Computed values

Al₄As₃Sb [No. 31]; r²SCAN+rVV10; density: 3.90 g/cm^3; signed distance to the hull of all other phases (positive above): 23 meV/atom; cohesive energy per atom: 3.86 eV per atom
2H-tungsten ditelluride [No. 194], temperature: 600, bands: hse06, doping: 19; Boltzmann transport at a constant relaxation time (r²SCAN's bands fitted to HSE06's, with spin-orbit coupling); Seebeck coefficient at 600 K and a hole concentration of 10¹⁹ cm⁻³ in the constant relaxation time approximation: 355 uV/K; hole conductivity effective mass at 600 K and a carrier concentration of 10¹⁹ cm⁻³: 0.52 mₑ; Fermi surface complexity factor at a hole concentration of 10¹⁹ cm⁻³ and 600 K: 1.9; maximum p-type power factor at 600 K (τ = 10 fs): 13.9 μW/(cm K²); p-type PF_max (best axis, 600 K, τ = 10 fs): 20.0 μW/(cm K²); best-to-worst-axis S²σ ratio at 600 K, at the hole concentration that maximizes the best-axis S²σ: 10.4
InRu₂V [No. 225], temperature: 300; Boltzmann equation in r²SCAN+rVV10 (remark: without scattering by electrons); r²SCAN+rVV10 κl,avg at T = 300 K: 12.2 W/(m·K); 300 K lattice thermal conductivity (LTC) in the lowest-κ direction from r2SCAN Boltzmann transport calculations: 12.20 W/(m·K); ratio of maximum to minimum directional lattice thermal conductivity at 300 K from the Boltzmann transport equation with the r2SCAN functional: 1.00
BiRhTe [No. 61]; r²SCAN+rVV10; net magnetization: 0.00 μB per atom
AlIrTa [No. 63], (112) surface plane; r²SCAN; work function Φ: 4.64 eV
InSnSiAs [R3m]; r²SCAN+rVV10; modulus of elasticity in shear: 35 GPa; Young's modulus E: 87 GPa
orthorhombic germanium monosulfide; r²SCAN+rVV10; cell volume per atom: 21.1 A^3/atom [measured: volume 20.54 Å³/atom (diffraction)]
BaCdGeS₄ [No. 43]; r²SCAN+rVV10; modulus of elasticity in shear: 18 GPa; Young's modulus E: 46 GPa
Cd₂GeSeTe₂ [No. 160]; a fit to the RPA's screening (on r²SCAN's bands); screening parameter μ: 1.15 Å⁻¹
Er₇In₉O₂₄ [No. 148]; r²SCAN (remark: 4f moments left out); net magnetization: 0.00 μB per atom
K2ZnV2O7 [P42/mnm]; r²SCAN+U; formation energy: -2.33 eV per atom
Hf3Ti2SiO12 [I41/a]; r²SCAN with the gap of HSE06, with independent particles; maximum principal long-wavelength index of refraction: 2.16; single-oscillator energy E0: 9.3 eV
γ′-gallium selenide [No. 166], temperature: 900, bands: hse06, carriers: holes, doping: 19; strained cells' levels (r²SCAN, without spin-orbit coupling); deformation potential constant for holes: 2.9 eV
GeLi₂Se₃ [No. 38]; r²SCAN+rVV10; cell volume per atom: 21.6 A^3/atom
beta-tellurium dioxide; HSE; theoretical minimum direct band gap: 3.44 eV; theoretical E_gap with SO coupling: 3.40 eV [measured: optical gap 3.7 eV (optical absorption)]
LiAlW2Si3N8 [P63/mmc]; r²SCAN; formation energy: -1.15 eV per atom
α-aluminium fluoride [No. 167], temperature: 300; r²SCAN; lattice thermal conductivity along [001] at 300 K obtained by solving the BTE with r2SCAN force constants: 25.55 W/(m·K) [measured: AlF3 (phase not stated): thermal conductivity 0.31 W/(m K) (cross-plane, 0.194-0.544 um film on sapphire)]
Ra3GaN3 [P63/m]; r²SCAN; cell volume per atom: 25.2 A^3/atom
HfNb2Sn [P42/mmc]; GGA-PBEsol; cell volume per atom: 19.1 A^3/atom
Heusler LiPd2Ga [Fm-3m]; r²SCAN; net magnetization: 0.00 μB per atom
Ga₂LuPt₂ [No. 164], (01-12) surface plane; r²SCAN; surface energy σ: 1.20 J/m^2
Sc3Ru4Sn [Im-3m]; SCAN; density: 8.50 g/cm^3; DOS(EF): 0.57 per eV per atom
HfO₃Rb₂ [No. 63], (100) surface plane; r²SCAN; surface energy σ: 0.45 J/m^2
O₂PtSr [No. 47]; r²SCAN; formation energy: -1.69 eV per atom
Al₈Na₂Zn₉ [No. 166]; r²SCAN; density: 4.49 g/cm^3; signed distance to the hull of all other phases (positive above): 45 meV/atom; cohesive energy per atom: 2.34 eV per atom; DOS(EF): 0.28 per eV per atom
Hf₈Os₇Re [No. 221]; r²SCAN; cell volume per atom: 17.1 A^3/atom
Sc₃Tc₁₆ZnZr₄ [No. 156], spin-orbit: if heavy; r²SCAN with the coupling to phonons; electronic heat capacity coefficient calculated with r2SCAN, after any correction for spin-orbit interaction: 135.45 mJ/(mol K²)
HfMgO₆W [No. 146]; r²SCAN; density: 7.26 g/cm^3; signed distance to the hull of all other phases (positive above): 102 meV/atom; cohesive energy per atom: 6.61 eV per atom
BeAlTiO3(BO3) [R3]; r²SCAN+U; formation energy: -3.04 eV per atom
YTe₃ (yttrium tritelluride) [No. 63]; r²SCAN+rVV10; net magnetization: 0.00 μB per atom
PbAl₂O₄ (lead aluminate) [No. 40]; r²SCAN; modulus of elasticity in shear: 41.3 GPa; Young's modulus E: 105 GPa
B₅C₂ [No. 15]; MPB, on r²SCAN+rVV10 with the gap of HSE06; shortest anomalous-dispersion wavelength λ_min of a waveguide: 505 nm